Computed values

1. BaCu4S4 (I4/m), (130) surface: r2SCAN surface energy 0.4 J/m2
2. NaB3H8 (Pmn21): r²SCAN+rVV10 formation energy -0.2 eV/atom
3. NaAg$_{4}$F$_{5}$ (I4/m, #87): HSE06 theoretical least direct gap 1.79 eV
4. Ba$_{2}$Zr$_{7}$O$_{16}$ (R$\bar{3}$, #148): diffusion Monte Carlo on cohesion (with LDA's fixed nodes) cohesive energy by diffusion Monte Carlo 7.31 eV per atom
5. SmCrTeO$_{6}$ (P$\bar{3}$1c, #163): HSE06 volume 13 Å³/atom
6. CuNi$_{3}$O$_{6}$ (P1, #1): r2SCAN density 5.45 g/cm³, energy above competing phases 22 meV/atom, cohesive energy 4.44 eV/atom
7. FeTa$_{2}$S$_{6}$ (P$\bar{3}$1m, #162): r²SCAN+U theoretical least direct gap 0.88 eV
8. Sr$_{2}$Cu$_{6}$P$_{5}$ (I4/mmm, #139), (105) surface: PBEsol surface energy 0.8 J/m2
9. L10 CoPt: r2SCAN volume 13 Å³/atom [experiment: volume = 13.34 Å³/atom (diffraction)]
10. MnFeGa (P6$_{3}$/mmc, #194), (0001) surface: r2SCAN (remark: perhaps lowered by a distortion) surface energy 1.6 J/m2
11. NiSbAs (Pmn2$_{1}$, #31): r2SCAN volume 19 Å³/atom
12. Ti$_{2}$Ni$_{3}$Be (P6$_{3}$/mmc, #194): r2SCAN volume 12 Å³/atom
13. KSb2Se4 (P-1): r2SCAN volume 31 Å³/atom
14. CaGaAs (Pnma, #62): r2SCAN bulk modulus 51 GPa
15. ZrTi$_{2}$N$_{3}$ (Immm, #71): r2SCAN density 6.06 g/cm³, energy above competing phases 58 meV/atom, states at Fermi level 0.40 per eV per atom
16. magnesium cobalt hydride (I4mm, #107), (301) surface, no spin: r2SCAN surface energy 0.8 J/m2
17. Nd$_{2}$MnGa$_{6}$ (Fm$\bar{3}$m, #225), (110) surface: r2SCAN work function 4.0 eV
18. Ti2TaSn (Cmcm): r²SCAN+DMFT at 600 K with a fixed double counting magnetic ions' share of the states at the poorer edge of the gap by DMFT, taken as 0 if there is no gap or a wide band sets it 0.00 %
19. LaPtSi$_{2}$ (Cmcm, #63), (110) surface: r2SCAN surface energy 1.3 J/m2
20. In$_{2}$SnTe (I$\bar{4}$2d, #122), (110) surface: r2SCAN ionization potential 4.7 eV
21. YInO3 (Pnma): derived from the RPA on formation and cohesion (on r²SCAN's orbitals) formation energy per O atom by the RPA -4.75 eV
22. Cd$_{3}$Al$_{2}$Se$_{6}$ (R3, #146): r2SCAN bulk modulus 36 GPa
23. Zr2Nb (P4/nmm): r2SCAN formation energy 0.1 eV/atom
24. Rb3SbSe3 (P213): r2SCAN volume 38 Å³/atom [experiment: volume = 37.37 Å³/atom (diffraction)]
25. Ta2WOs (Fm-3m): r2SCAN volume 16 Å³/atom
26. V$_{3}$Te$_{4}$ (C2/m, #12): r²SCAN+DMFT at 600 K with a fixed double counting magnetic ions' share of the states at the poorer edge of the gap by DMFT, taken as 0 if there is no gap or a wide band sets it 0.00 %
27. hexagonal lanthanum oxide (P$\bar{3}$m1, #164): G0W0 with spin-orbit coupling theoretical band gap 5.7 eV [experiment: band gap = 6.0 eV (approximate)]
28. Co2ZnSi (P4/mmm): PBEsol+DMFT at 600 K with a fixed double counting, paramagnetic paramagnet's gap by DMFT 0.0 eV, mass enhancement by DMFT 1.48, electronic heat capacity coefficient γ by DMFT, per formula unit 8.1 mJ/(mol K²), largest instantaneous local moment along one axis by DMFT 1.32 μB, paramagnet's largest lasting local moment along one axis by DMFT 0.17 μB
29. Cs$_{2}$Te$_{2}$ (P6$_{3}$/mmc, #194): r²SCAN+rVV10 bulk modulus 11 GPa
30. cesium difluorophosphate (Pnma, #62): diffusion Monte Carlo on cohesion (with LDA's fixed nodes, against r²SCAN) correction by diffusion Monte Carlo to the cohesive energy 0.04 eV per atom
31. Ti6InSb (Amm2): r2SCAN magnetic moment 0.0 μB/atom
32. HfTi$_{3}$C$_{2}$ (P$\bar{3}$m1, #164): r2SCAN volume 14 Å³/atom